First-principles data

Pb4S3Se (space group P2_1/m); PET-OMat-S (machine-learned potential); energy of formation: -0.55 eV/atom
CuIrBa2S5O (space group Cm); DFT-LDA (remark: doubtful: it includes the strain energy of another functional's geometry); energy of formation: -1.24 eV/atom
Sc3InO6 (space group Cm); r2SCAN meta-GGA; energy of formation: -3.30 eV/atom
Ag3W5 (space group Immm); r2SCAN+SOC; energy of formation: 0.70 eV/atom
Ni7Zr2 (space group C2/m); HSE06 hybrid DFT (remark: doubtful: it includes the strain energy of another functional's geometry); energy of formation: -0.33 eV/atom; vs experiment: formation enthalpy -366 kJ/mol (by direct synthesis calorimetry)
Sn4GeS4Se6 (space group Cm); DFT-LDA (remark: doubtful: it includes the strain energy of another functional's geometry); energy of formation: -0.34 eV/atom
Ti4CO5 (space group C2/m); DFT (PBEsol); energy of formation: -2.62 eV/atom
Sn8Se7S (space group P1); r2SCAN+rVV10; energy of formation: -0.48 eV/atom
Zn2SeTe (space group I-42m); DFT (PBEsol); energy of formation: -0.52 eV/atom
ZrHfS3Te (space group Pm), atomically thin sheet, layer number N = 1; rev-vdW-DF2; energy of formation: -1.42 eV/atom
Cd4Mg4S4Te3Se (space group I4/mmm); HSE06 hybrid DFT; energy of formation: -0.82 eV/atom
ZrSHBr (space group R3m); vdW-DF3-opt1 (remark: doubtful: it includes the strain energy of another functional's geometry); energy of formation: -1.45 eV/atom